HSE06 hybrid DFT predicts that MgZrIrRh (P-42m) has a cell volume per atom of 16.1 A^3/atom. HSE06 hybrid DFT gives monoclinic C4 Ti1 V2 W1 (C2/m) a cell volume per atom of 9.4 A^3/atom. r2SCAN+rVV10 gives tetragonal Ni3 Sn1 (I4/mmm) a cell volume per atom of 12.4 A^3/atom. Experimentally, Ni3 Sn1 (Fm-3m) has a volume of 13.37 Å³/atom (diffraction). PET-OMat-S (machine-learned potential) gives tetragonal Cu1 Pb4 Se2 Te3 (I4mm) a cell volume per atom of 30.4 A^3/atom. DFT (PBEsol) gives trigonal Cl6 Cs1 Fe1 Mn1 (P3̄1c) (remark: not the ground state) a cell volume per atom of 29.5 A^3/atom. GFN1-xTB (tight binding) gives orthorhombic Ge11 Sn1 (C222) a cell volume per atom of 24.9 A^3/atom. DFT (PBEsol) predicts that tetragonal Co1 Mn1 Pd2 Pt8 (I4mm) has a cell volume per atom of 14.4 A^3/atom. r2SCAN+D3(BJ) gives monoclinic Bi2 Sb2 Se1 Te5 (Cm) a cell volume per atom of 32.7 A^3/atom. mBEEF predicts that monoclinic Hf1 N3 W2 (P2₁/m) has a cell volume per atom of 10.4 A^3/atom. PET-OMat-S (machine-learned potential) predicts that cubic Ca6 Fe2 O1 (Fm3̄m) has a cell volume per atom of 28.2 A^3/atom. GAM predicts that tetragonal Pt1 W8 (I4/mmm) (at 8 GPa) has a cell volume per atom of 15.6 A^3/atom. r2SCAN meta-GGA gives monoclinic O11 Sr1 Ta2 V2 (Cm) a cell volume per atom of 14.9 A^3/atom.